| Formula | Space group | Case | Theory | Remark | Computed VBM–CBM gap [eV] | experiment |
|---|---|---|---|---|---|---|
| tetragonal ordered Mg0.5Cd0.5Se(110) surface | I-42d, No. 122 | d_slab = 8.5 Å | PBE0@PBE | - | 3.62 | - |
| PdNi | P-6m2 | (11-20) surface, 8.1 Å film | GGA-PBE | - | 0.00 | - |
| triclinic ScInGeSiO7 | P1, No. 1 | - | LAK | - | 4.18 | - |
| orthorhombic CaSi2 | Fddd, No. 70 | - | PBE+D3(BJ) | - | 0.00 | CaSi2 (3-layer polytype, R-3m): band gap = 0 eV (metallic, no gap) |
| AgCuAl2 | - | (110) film, about 8 Å thick | DFT-LDA | - | 0.00 | - |
| monoclinic ordered Hf0.5Zr0.5O2(010) surface | Pc, No. 7 | d_slab = 5.0 Å | HSE06@PBE | - | 5.19 | - |
| trigonal GaAl2Sb3 | P3m1, No. 156 | - | WC | - | 0.51 | - |
| argutite (GeO2) | - | (100) surface, d_slab = 4.5 Å | LAK | - | 3.08 | bulk GeO2 (rutile, P42/mnm): band gap = 4.68 eV (10 K, optical absorption) |
| monoclinic Ga2Te3(010) surface | Cc, No. 9 | d_slab = 12.9 Å | HSE06@PBE | - | 1.18 | bulk Ga2Te3 (F-43m): band gap = 1.08 eV (optical absorption edge) |
| Si3N4 | - | (0001) surface slab, ~7 Å thick, outermost N replaced by Sb | r²SCAN | - | 1.80 | - |
| orthorhombic Au2In2SnSb | Amm2, No. 38 | - | DFT-LDA | - | 0.00 | - |
| InGa4Sb5 | R3m | (11-20) surface, 6.6 Å film | RPBE | doubtful: so small a gap may close between the k-points | 0.10 | - |
| rhombohedral BaSrCuO2Br | R3m, No. 160 | - | revTPSS | - | 2.46 | - |
| tetragonal SnPbS2(110) surface | P4/mmm, No. 123 | d_slab = 5.9 Å | DFT-LDA | - | 1.33 | bulk SnPbS2 (Pnma): optical gap = 1.05 eV |
| trigonal Cs2PdC2(11-20) surface | P-3m1, No. 164 | d_slab = 8.6 Å | HSE | - | 1.50 | - |
| tetragonal InGa2As3(100) surface | I-4m2, No. 119 | d_slab = 4.2 Å | r²SCAN | - | 1.48 | - |